- NiAs-type PtSn: PBE0 volume 20.1 Å³/atom [experiment: volume = 19.78 Å³/atom (diffraction)]
- Ba₃Ta₂Se₉ in P2₁/c: BEEF-vdW volume 30.3 Å³/atom [experiment: volume = 28.37 Å³/atom (273 K, diffraction)]
- bytízite (Cu₃SbSe₃): DFT (PBEsol) volume 20.0 Å³/atom [experiment: volume = 20.70 Å³/atom (diffraction)]
- olivine-type beryllium aluminum oxide: revTPSS volume 8.2 Å³/atom [experiment: volume = 8.14 Å³/atom (diffraction)]
- CrF3 in R-3c: DFT (PBEsol) volume 11.8 Å³/atom
- Zr₃Al in Pm3̄m: BEEF-vdW volume 21.1 Å³/atom [experiment: volume = 21.18 Å³/atom (diffraction)]
- zircon-type dysprosium vanadate: HSEsol volume 12.9 Å³/atom [experiment: volume = 13.42 Å³/atom (diffraction)]
- scheelite-type potassium periodate: r²SCAN0 volume 16.9 Å³/atom [experiment: volume = 17.49 Å³/atom (diffraction)]
- Nd2Te3 in Pnma: DFT-LDA volume 30.5 Å³/atom [experiment: volume = 31.72 Å³/atom (153 K, diffraction)]
- Co₂TiSi in Fm3̄m: optB86b-vdW volume 11.7 Å³/atom
- SmCrO3 in Pnma: PBE+U volume 11.6 Å³/atom [experiment: SmCrO3 (Pm-3m): volume = 11.50 Å³/atom (diffraction)]
- dithallium telluride (Tl₂Te) in C2/c: LAK volume 39.8 Å³/atom [experiment: volume = 32.68 Å³/atom (293 K, diffraction)]